Y3Sc4N7 (space group R3m) by HSEsol => calculated band gap 0.84 eV
CoNi$_3$ (space group R$\bar{3}$m), -1.5% biaxial strain in the (0001) plane by DFT (r2SCAN) => calculated band gap 0.00 eV
Ge$_3$SiC (space group R3m), -1% uniaxial strain along [0001] by GFN1-xTB (tight binding) => calculated band gap 0.00 eV
Pb$_2$ScTaO$_6$ (space group Amm2) by LDA+U => calculated band gap 2.57 eV
ordered Sn$_{0.25}$Ge$_{0.75}$O$_2$ (space group C2/m), +0.5% biaxial strain in the (001) plane by DFT (r2SCAN) => calculated band gap 1.41 eV
cubic Ag2O (space group Pn-3m), +0.8% biaxial strain in the (110) plane by hybrid DFT (HSE06) => calculated band gap 1.20 eV [experimental value: unstrained Ag2O (Pn-3m): band gap 1.4 eV (direct, approximate)]
MoSSe (space group P$\bar{6}$m2), +6.75% shear strain between [11-20] and [1-100] by GW (G0W0@PBE) => calculated band gap 1.14 eV [experimental value: MoSSe (Janus 1H monolayer, P3m1): optical gap 1.75 eV (monolayer, 77 K, photoluminescence)]
Ta$_2$Mo$_3$Co$_3$ (space group Amm2), at 10 GPa by LDA+SOC => calculated band gap 0.00 eV